First-principles data

Rh2In3 (No. 164) / r²SCAN (remark: without LO-TO splitting) / highest zone-center phonon 195 cm-1
Pt2CoAl3 (No. 123) / PET-OMat-S (machine-learned potential) (remark: without LO-TO splitting) / highest zone-center phonon 344 cm-1
rhombohedral Sb2Te3, strained +2.4% in shear between [11-20] and [0001] / r2SCAN+D3(BJ) (remark: without LO-TO splitting) / highest zone-center phonon 174 cm-1 [lab value: unstrained Sb2Te3 (R-3m): highest zone-centre phonon 166.4 cm⁻¹ (Raman)]
MgGa2Se4 (No. 121) / PBEsol (remark: without LO-TO splitting) / highest zone-center phonon 287 cm-1
CsBeAs (No. 129) / vdW-DF3-opt1 (remark: without LO-TO splitting) / highest zone-center phonon 494 cm-1
beta-MgAgSb / CHGNet 0.3.0 (machine-learned potential) (remark: without LO-TO splitting) / highest zone-center phonon 117 cm-1
In2Ga2P3Bi (Cmm2) / r²SCAN (remark: without LO-TO splitting) / highest zone-center phonon 317 cm-1
SrInCuS3 (No. 63) / PBEsol (remark: without LO-TO splitting) / highest zone-center phonon 281 cm-1
zircon-type GdAsO4, strained +2.25% in shear between [110] and [001] / PET-OMat-S (machine-learned potential) (remark: without LO-TO splitting) / highest zone-center phonon 827 cm-1 [lab value: unstrained GdAsO4 (I41/amd): highest zone-centre phonon 887 cm⁻¹ (polarised Raman)]
La2ZrInO (No. 123) / PBEsol (remark: without LO-TO splitting) / highest zone-center phonon 458 cm-1
Sb2Te5 (No. 43) / PET-OMat-S (machine-learned potential) (remark: doubtful: it relaxed to a cell whose proportions differ from the given one's by over 8%; without LO-TO splitting) / highest zone-center phonon 174 cm-1
GaClBrI (No. 11) / PET-MAD-S 1.6+D3(BJ) (machine-learned potential) (remark: without LO-TO splitting) / highest zone-center phonon 409 cm-1